Computed values

compound & symmetry & system & lab value & functional & remark & result \\
\hline
NbZrN2 & Pmma & in the unit cell of TaNbN2 & - & r2SCAN & - & calculated electronic band gap 0.0 eV \\
Mg2Si & Fm-3m & -2% biaxial strain in the (111) plane & unstrained Mg2Si (Fm-3m): volume 21.22 Å³/atom (diffraction) & LAK & - & V/N 20 Å³ per atom \\
Ru3AlTa & Cmcm & - & - & r²SCAN+SOC & - & density of states within about 0.2 eV of the Fermi energy 0.524 states/eV per atom \\
Cs2AgCl & R3m & - & - & PBEsol & - & electron effective mass 0.40 m_0 \\
Ba3As3P3N8O6 & P1 & - & - & PBEsol & doubtful: the cell isn't fully relaxed & static dielectric constant ε_0 13 \\
BaSrIrGa & R3m & - & - & r2SCAN & doubtful & free-carrier plasma energy in the c direction 1.190 eV; c-axis resistivity–mean free path product 84.49 10⁻¹⁶ Ω m² \\
ordered TiGa0.5Al1.5 & Cmmm & - & - & HSE06 & - & calculated electronic band gap 0.0 eV \\
AlTaTiC & P-6m2 & - & - & HSE12s & - & calculated electronic band gap 0.0 eV \\
AgInCl3Br & P1 & - & - & LDA & - & V/N 27 Å³ per atom \\
Zn5Ti & Cmmm & - & - & HSE06 & - & minimum optical phonon frequency ω_min at the Γ point (imaginary modes negative) 110.9 cm-1 \\
Zn2CaSO6 & R-3 & - & - & PBEsol & - & minimum optical phonon frequency ω_min at the Γ point (imaginary modes negative) 120.1 cm-1; one-third of the trace of the high-frequency dielectric tensor 3.735; n_∞ (orientational average) 1.933; n_e − n_o -0.173 \\
HfO2 & Pca21 & +2% biaxial strain in the (100) plane & unstrained HfO2 (phase not stated): smallest direct gap 5.9 eV & mBJ & - & calculated minimum direct band gap 6.112 eV \\